{"formula": "orthorhombic heptachromium tricarbide", "xc": "MS2", "calculated energy band gap [eV]": 0.00, "lab value": "Cr7C3 (hexagonal, P63mc): band gap 0 eV (metallic, no gap)"}
{"formula": "bismuth tungsten oxide", "sg": "Pca21", "case": "on the r2SCAN structure", "xc": "evGW0", "calculated energy band gap [eV]": 3.92}
{"formula": "monoclinic zinc diarsenide", "xc": "r2SCANh", "calculated energy band gap [eV]": 0.97, "lab value": "band gap 1.05 eV (monoclinic, exciton optical spectroscopy)"}
{"formula": "Ba2TiO4", "sg": "P21/c", "xc": "HSE06+D3", "calculated energy band gap [eV]": 5.86}
{"formula": "γ-copper monobromide", "sg": "F-43m", "case": "on the r2SCAN structure", "xc": "PBE0", "calculated energy band gap [eV]": 2.88, "lab value": "band gap 3.05 eV (zinc blende, 298 K)"}
{"formula": "orthorhombic lanthanum rhodium oxide", "xc": "r2SCAN+D4", "calculated energy band gap [eV]": 0.86, "lab value": "band gap 1.6 eV"}
{"formula": "2H-SnS2", "sg": "P-3m1", "case": "on the r2SCAN+rVV10 structure", "xc": "QSGW with the vertex", "calculated energy band gap [eV]": 2.71, "lab value": "band gap 2.34 eV (indirect absorption edge at 5-300 K)"}
{"formula": "anhydrous lithium hydroxide", "sg": "P4/nmm", "xc": "HSE06 hybrid DFT", "calculated energy band gap [eV]": 5.80}
{"formula": "pyrochlore yttrium dititanate", "xc": "HSE06 hybrid DFT", "calculated energy band gap [eV]": 4.54}
{"formula": "Er2CdS4 spinel", "case": "on the r2SCAN structure", "xc": "LC-ωPBE", "remark": "4f levels left out", "calculated energy band gap [eV]": 6.96, "lab value": "optical gap 1.8 eV (spinel, approximate, optical absorption)"}
{"formula": "3R-silver gallate", "xc": "optB86b-vdW", "calculated energy band gap [eV]": 0.64, "lab value": "band gap 2.38 eV (α, delafossite)"}
{"formula": "Pb4(BO3)2(SO4)", "sg": "P21/c", "xc": "HSE06 hybrid DFT", "calculated energy band gap [eV]": 4.24, "lab value": "band gap 4.03 eV (monoclinic)"}